- Hf3CN2 [Immm], (001) slab, film thickness 4.8 Å: DFT-r2SCAN density of states within about 0.2 eV of the Fermi energy 0.470 states/eV per atom
- Sn2SSe3 [Pm], freestanding sheet, 1L nanosheet: PBE+D3(BJ) ΔE_f -0.31 eV/atom
- In3GaTe2Se2 [Cm]: r2SCAN+D4 direction-averaged hole mass m_h (harmonic mean) 0.198 m₀
- silica [C222_1], (110) slab, film thickness 4.3 Å: non-SCC DFTB (tight binding) surface formation energy 0.71 J/m2 [experimental value: SiO2 (phase not stated): mean surface energy 0.287 J/m²]
- HInO2 [Pmn2_1], (100) slab, film thickness 13.3 Å: HSE06@PBE calculated smallest direct gap 3.117 eV [experimental value: HInO2 (Pmn21): optical gap 3.7 eV (at an unstated temperature, by diffuse reflectance, on a powder)]
- Si2CGe [P3m1], (11-20) slab, film thickness 5.2 Å: DFT-r2SCAN density of states within about 0.2 eV of the Fermi energy 0.134 states/eV per atom
- δ-GaSe [P63mc]: r2SCAN+D3(BJ) lattice parameter a 3.754 angstrom, unit cell dimension c 32.09 angstrom, D_calc 5.043 g/cm³, mean nearest-neighbour (NN) spacing 2.444 angstrom, average spacing between adjacent layers 8.021 angstrom [experimental value: a = 3.755, c = 31.99 Å (4-layer polytype, crystal structure determination); GaSe (phase not stated): density 5.03 g/cm³ (298 K)]
- Hf2ZrS6, neutral V(Zr) in a sheet, cell size N_atoms = 36: HSEsol calculated widest band gap in the vicinity of the Fermi level 1.958 eV, calculated gap between the highest occupied and lowest unoccupied levels 1.958 eV
- In3Ga5N8 [P3m1], Mn(Ga) (site 3 of 5), 1 in every 15 substituted: DFT-r2SCAN (remark: doubtful: two programs disagree under PBEsol) substitution energy E_sub 1.09 eV
- Cs3Sn2PbI9 [P-3m1]: BLYP+D3 ΔE_f -1.67 eV/atom
- Ag3CuI4 [P-43m]: DFT-PBE (remark: doubtful) average electronic part of the relative permittivity 5.520
- TaNbCN [Cm], (010) slab, film thickness 6.0 Å: DFT-PBE density of states within about 0.2 eV of the Fermi energy 0.663 states/eV per atom